Hf2MoC2N (I4mm) was studied in PBEsol (remark: without LO-TO splitting), where its highest zone-center phonon equals 668 cm⁻¹.
Within PBEsol, epsilon-hafnium dihydride (remark: without LO-TO splitting) is found to have a highest zone-center phonon of 1385 cm⁻¹.
Within SevenNet-0 (machine-learned potential), cubic Mg2FeBr6 (Fm-3m) (remark: without LO-TO splitting) is found to have a highest zone-center phonon of 306 cm⁻¹.
tetragonal In2AlPSb2 (I-4m2) was studied in PET-OMAD-S (machine-learned potential) (remark: without LO-TO splitting), where its highest zone-center phonon equals 321 cm⁻¹.
LiH (Fm-3m) was studied in PBE (remark: without LO-TO splitting), where its highest zone-center phonon equals 586 cm⁻¹. As measured, it has a highest zone-centre phonon of 592 cm⁻¹ (zone-centre TO phonon).
hcp cadmium (P63/mmc) (+1.6% strain along [0001], no Poisson relaxation) was studied in r2SCAN (remark: without LO-TO splitting), where its highest zone-center phonon equals 78 cm⁻¹.
Within PBEsol, hcp rhenium (at 2 gigapascals) (remark: without LO-TO splitting) is found to have a highest zone-center phonon of 116 cm⁻¹.
tetragonal MoTaW2 (P4mm) was studied in SevenNet-0 (machine-learned potential) (remark: without LO-TO splitting), where its highest zone-center phonon equals 160 cm⁻¹.
Within PBEsol, chalcopyrite copper gallium diselenide (remark: without LO-TO splitting) is found to have a highest zone-center phonon of 243 cm⁻¹. In experiments on it, the highest zone-centre phonon is 273 cm⁻¹ (chalcopyrite, single crystal, E mode, Raman).
rock-salt HfN (Fm-3m) was studied in PET-OMAD-S (machine-learned potential) (remark: without LO-TO splitting), where its highest zone-center phonon equals 518 cm⁻¹.
tetragonal BaO2 (I4/mmm) was studied in SevenNet-0 (machine-learned potential) (remark: without LO-TO splitting), where its highest zone-center phonon equals 864 cm⁻¹. As measured, it has a highest zone-centre phonon of 843 cm⁻¹ (powder, Raman).
trigonal Al2BP3 (P3m1) ((0001) plane strained biaxially by -2.4%) was studied in PBEsol (remark: without LO-TO splitting), where its highest zone-center phonon equals 707 cm⁻¹.